HoAu3 (space group Pmmn) was studied in HSE06, where its formation energy equals -0.73 eV atom⁻¹.

Within r2SCAN, C40 TaSi2 (space group P6422) is found to have an E_coh of 6.20 eV atom⁻¹.

Within r2SCAN, zinc-blende GaAs (space group F-43m) is found to have a G_iso of 47.8 GPa, a Poisson's ratio of a randomly oriented polycrystal of 0.228, a C12 of 49.4 GPa, a C13 of 49.4 GPa, a C44 of 60.5 GPa and a C66 of 60.5 GPa. When GaAs (F-43m) is measured, the shear modulus is 46.6 GPa, the Poisson's ratio is 0.25, the C12 is 53.2 GPa (zincblende, single crystal, pure) and the C44 is 60 GPa.

Within revPBE+D3, MoF5 (space group C2/m) (remark: D3 may have made this false) is found to have a spin moment of molybdenum of 0.45 μB.

xenotime-type ScPO4 was studied in r2SCAN+D3 (remark: the highest of several in any direction), where its νLO(Γ) equals 1210 cm-1.

Within vdW-DF3-opt2, KLuW2O8 (space group C2/c) is found to have a calculated band gap Eg of 3.45 eV.

Within r2SCAN, CsYCdSe3 (space group Cmcm) is found to have an a of 4.277 angstrom, a b lattice parameter of 16.127 angstrom and a cell parameter along the c axis of 11.170 angstrom. Experimentally, it has a = 4.239, b = 15.819, c = 11.064 Å (153 K, diffraction, on the paper's own axes).

Within HSEsol, scheelite-type BaMoO4 (space group I41/a) (remark: without LO-TO splitting) is found to have a maximum zone-center phonon frequency (no LO-TO splitting) of 948 cm-1. In the lab, BaMoO4 (I41/a) shows a highest zone-centre phonon of 892 cm⁻¹ (spontaneous Raman).

Within HSE06+D3, Bi12SiO20 (space group I23) is found to have a B0 of 71 GPa. When Bi12SiO20 (I23) is measured, the bulk modulus is 63 GPa (powder, synchrotron X-ray diffraction under pressure).

AgIO3 (space group Pca21) was studied in B3LYP, where its calculated band gap Eg equals 4.38 eV. Experimentally, AgIO3 (Pca21) has a band gap of 3.4 eV (approximate value).

seligmannite PbCuAsS3 was studied in vdW-DF-cx, where its a equals 7.626 angstrom, its b lattice parameter equals 7.993 angstrom and its cell parameter along the c axis equals 8.618 angstrom. When PbCuAsS3 (Pmn21) is measured, a = 7.634, b = 8.076, c = 8.737 Å (diffraction, on the paper's own axes).

α-BeSO4 was studied in HSE06+D3, where its formation energy equals -1.94 eV atom⁻¹. In experiments on it, the formation enthalpy is -2.0818 eV/atom (α, 298 K).

Within optB88-vdW, wurtz-stannite Li2CdGeS4 is found to have a cell volume per atom of 21.4 Å3/atom. In experiments on it, the volume is 21.10 Å³/atom (296 K, diffraction).

L12 CrPt3 (space group Pm-3m) was studied in MS2, where its cell volume per atom equals 14.4 Å3/atom. Experimentally, CrPt3 (Pm-3m) has a volume of 14.52 Å³/atom (diffraction).

chalcopyrite CuGaS2 (using r2SCAN+D4 cell and atomic positions) was studied in r2SCAN (remark: of the electrons alone, at long wavelengths), where its refraction index equals 2.72 and its refractive index anisotropy (Δn) equals 0.00924. As measured, CuGaS2 (I-42d) has a refractive index of 2.67 (chalcopyrite) and a size of the birefringence of 0.0057 (ne < no).

Within revPBE, 1T-PtS2 (remark: it relaxed far from the starting structure) is found to have a calculated band gap Eg of 1.72 eV. As measured, it has a band gap of 0.95 eV (layer-type structure).